ordered Si0.5Ge0.125Sn0.375 [Cmm2] (+0.8% biaxial strain in the (001) plane) was studied in PET-OMAD-S (machine-learned potential), where its energy relative to the unstrained structure equals 0.947 meV/atom and its ⟨σ_∥⟩ (tension positive) equals 0.711 GPa.
InGaAlSb3 (indium gallium aluminum antimonide) [Cm] (started as Cm (form 2)) was studied in PBEsol, where its ρ_calc equals 5.198 g/cc, its average nearest-neighbor distance equals 2.679 angstrom, its lattice parameter a equals 14.68 angstrom, its lattice constant b equals 4.431 angstrom, its lattice parameter c equals 6.263 angstrom and its conventional-cell β equals 115.2 degrees.
Ti2PtPdSi4 [Pm] (at 10 GPa) was studied in r2SCAN, where its density of states within about 0.2 eV of the Fermi energy equals 0.343 states/eV per atom.
BiCuSeO [P4/nmm] was studied in PET-MAD-S 1.6 (machine-learned potential), where its volume equals 17.4 Å³ per atom.
Within PBE, ordered Sn0.4Si0.6 [Cm] (-2% biaxial strain in the (001) plane) (remark: doubtful) is found to have a density of states within about 0.2 eV of the Fermi energy of 0.099 states/eV per atom.
Experimentally, Ba2BiTaO6 (R-3) has a band gap of 3.2 eV (film, 40 nm, optical absorption). Within PBE, cubic Ba2BiTaO6 [Fm-3m] (+0.5% biaxial strain in the (110) plane) is found to have a calculated minimum direct band gap of 2.649 eV.
Within PBE, ordered CdS0.2Se0.8 [R3m] (+3% biaxial strain in the (001) plane, other dimensions held) is found to have a harmonic average of the effective mass of holes over crystal directions of 0.169 m_0.
In the lab, Sn (Fd-3m) shows a Debye temperature of 210 K (gray). In the lab, Sn (I41/amd) shows a Poisson's ratio of 0.36, a Vickers hardness of 5 kgf/mm², or 0.049 GPa, a longitudinal speed of sound of 3.32 km/s (293 K, isotropic solid) and a transverse speed of sound of 1.67 km/s (polycrystal, 295 K). α-Sn was studied in r2SCAN, where its isotropic Poisson ratio (VRH) equals 0.256, its Vickers hardness predicted by an empirical model equals 3.821 GPa, its polycrystalline P-wave velocity equals 3.723 km/s, its polycrystalline shear wave velocity equals 2.131 km/s and its Debye temperature Θ_D from the average sound velocity equals 214.7 K.
Within PBEsol, MgGaScO4 (magnesium gallium scandium oxide) [Imma] (on the lattice of MgGaAlO4) is found to have a harmonic average of the effective mass of holes over crystal directions of 1.103 m_0.
When unstrained SrSi2 (P4132) is measured, the volume is 23.26 Å³/atom (diffraction). Within PBEsol, cubic SrSi2 (+2.25% biaxial strain in the (001) plane) is found to have a volume of 23.3 Å³ per atom.
When GaN (P63mc) is measured, the density is 6.1 g/cm³ (298 K) and a = 3.19, c = 5.19 Å (wurtzite, 300 K). wurtzite GaN was studied in r2SCAN, where its ρ_calc equals 6.079 g/cc, its average nearest-neighbor distance equals 1.949 angstrom, its lattice parameter a equals 3.189 angstrom, its lattice parameter c equals 5.194 angstrom and its average of the 4 shortest interatomic distances from the Ga site equals 1.951 angstrom.
When Al (phase not stated) at ambient pressure is measured, the band gap is 0 eV (a metal, no gap). dhcp Al [P63/mmc] (at 3 GPa) was studied in optB88-vdW, where its calculated energy band gap equals 0.00 eV.
Within PBEsol, AgAlSSe [R3m] (-1.5% biaxial strain in the (0001) plane) (remark: without LO-TO splitting) is found to have a highest optical phonon frequency at Γ of 532 cm⁻¹.
In the lab, unstrained ZnS (F-43m) shows a highest zone-centre phonon of 277.5 cm⁻¹ (16 K, Raman scattering). zinc-blende ZnS [F-43m] (+1% biaxial strain in the (001) plane, other dimensions held) was studied in PBE (remark: without LO-TO splitting), where its highest optical phonon frequency at Γ equals 260 cm⁻¹.
Within LDA, 1T-NiTe2 (-1.5% biaxial strain in the (10-10) plane) (remark: without LO-TO splitting) is found to have a highest optical phonon frequency at Γ of 231 cm⁻¹.
Sc2TiAlO6 (scandium titanium aluminum oxide) [P4/mmm] was studied in optB88-vdW, where its density of states within about 0.2 eV of the Fermi energy equals 0.450 states/eV per atom.
Within PBE+D3(BJ), CdI2-type SnSe2 (+1.5% biaxial strain in the (0001) plane) is found to have an energy relative to the unstrained structure of 3.747 meV/atom and a ⟨σ_∥⟩ (tension positive) of 1.523 GPa.
AlB2-type VB2 [P6/mmm] (-1.6% uniaxial strain along [1-100]) was studied in PBEsol, where its density of states within about 0.2 eV of the Fermi energy equals 0.393 states/eV per atom, its mean carrier speed at the Fermi energy equals 5.046 10⁵ m/s, its energy relative to the unstrained structure equals 4.048 meV/atom and its applied uniaxial stress (σ > 0 for tension) equals -10.81 GPa.
Li3AgCl3Br [I4mm] (-1% uniaxial strain along [110]) was studied in HSE06@PBE, where its calculated energy band gap equals 3.85 eV.
Within r2SCAN, VSiC2 [P3m1] is found to have a volume of 10.9 Å³ per atom.
Within SevenNet-l3i5 (machine-learned potential), Ga6AlN7 (gallium aluminum nitride) [C2/m] is found to have a lowest optical phonon frequency at Γ (imaginary shown as negative) of 83.86 cm⁻¹.
Within PBEsol, K4Bi3 [Cmcm] is found to have a formation enthalpy of -0.40 eV/atom.
Ga8Te2Se5S [P3m1] (-0.5% uniaxial strain along [11-20]) was studied in PBE+D3(BJ), where its CBM effective mass equals 0.12 m_0.
Experimentally, AgF2 (Pbca) has a band gap of 2.2 eV (alpha-AgF2, ceramic, spectroscopic ellipsometry). Within rVV10, alpha-AgF2 is found to have a calculated energy band gap of 0.00 eV.